SrLaPd2Sb2 (#164) by DFT-PBEsol -> atomic volume 26 Å3/atom
NaPbSb (F-43m) by BEEF-vdW -> atomic volume 36 Å3/atom
NaSr2AcTe2Se2 (P2/m) by DFT-r2SCAN -> atomic volume 34 Å3/atom
V4CrMn (P4/mmm) by HSEsol -> atomic volume 12 Å3/atom
Fe2Ni (#12) by SevenNet-l3i5 (machine-learned potential) -> atomic volume 12 Å3/atom
Mo2RhCo (#47) by DFT-HSE06 -> atomic volume 13 Å3/atom
Rh2PdAuNi4Ge4 (#107), -0.8% biaxial strain in the (001) plane by DFT-HSE06 -> atomic volume 13 Å3/atom
YTlSnI6 (#149) by r²SCAN+SOC -> atomic volume 46 Å3/atom
Ba2SrIn2P4 (#12) by PET-MAD-S 1.6 (machine-learned potential) -> atomic volume 28 Å3/atom
Cu3AlS4 (I-42m), +2.25% uniaxial strain along [001] by DFT-HSE06 -> atomic volume 18 Å3/atom
zinc-blende Si0.5Ge0.5, -0.5% uniaxial strain along [110] by DFT-PBEsol -> atomic volume 21 Å3/atom
In3GaTeSeS2 (Pm) by PET-MAD-S 1.6 (machine-learned potential) -> atomic volume 27 Å3/atom
NbPt2 (#71), +0.8% biaxial strain in the (001) plane by rVV10 -> atomic volume 17 Å3/atom [measured: unstrained NbPt2 (Immm): volume 15.60 Å³/atom (diffraction)]
TaV2 (#63) by r²SCAN+SOC -> atomic volume 15 Å3/atom [measured: TaV2 (Fd-3m): volume 15.29 Å³/atom (diffraction)]
GaAlB2N4 (#160), +1% biaxial strain in the (0001) plane by BLYP -> atomic volume 9 Å3/atom
CaSe2 (I4/mcm) by PET-OMat-S (machine-learned potential) -> atomic volume 25 Å3/atom
LaSeO (#139) by DFT-r2SCAN -> atomic volume 22 Å3/atom
cubic SrF2 by DFT (LDA) -> atomic volume 15 Å3/atom [measured: volume 16.26 Å³/atom (diffraction)]
RhNi3Zn4 (P4/mmm) by DFT-PBEsol -> atomic volume 12 Å3/atom
AlCl3 (#148), at 6 GPa by optB88-vdW -> atomic volume 19 Å3/atom [measured: AlCl3 (C2/m) at ambient pressure: volume 22.09 Å³/atom (diffraction)]
LiAgB2O4 (#82) by DFT-r2SCAN -> atomic volume 9 Å3/atom
SrMg2TeO6 (#148), at 2.5 GPa by DFT-PBEsol -> atomic volume 12 Å3/atom
Ba3Sc2S6 (#139) by DFT-r2SCAN -> atomic volume 28 Å3/atom
In4Al3P7 (R3m) by DFT-HSE06 -> atomic volume 23 Å3/atom
Ni2CuAl (#139), -0.5% biaxial strain in the (001) plane by PET-OMat-S (machine-learned potential) -> atomic volume 12 Å3/atom
SrGe3Si (#107) by LAK -> atomic volume 22 Å3/atom
CsAuCaTe2 (#67) by DFT (LDA) -> atomic volume 36 Å3/atom
P2O3 (#160) by rev-vdW-DF2 -> atomic volume 17 Å3/atom [measured: P2O3 (P21/m): volume 16.60 Å³/atom (diffraction)]
Zr2AgCu (P4mm) by PET-MAD-S 1.6 (machine-learned potential) -> atomic volume 19 Å3/atom
RbK4CuO2S (#123) by vdW-DF-cx -> atomic volume 27 Å3/atom
CoSn2 (I4/mcm), +1.2% uniaxial strain along [100] by DFT-HSE06 -> atomic volume 18 Å3/atom [measured: unstrained CoSn2 (I4/mcm): volume 18.42 Å³/atom (diffraction)]
HfPtSSe3 (#156) by rVV10 -> atomic volume 24 Å3/atom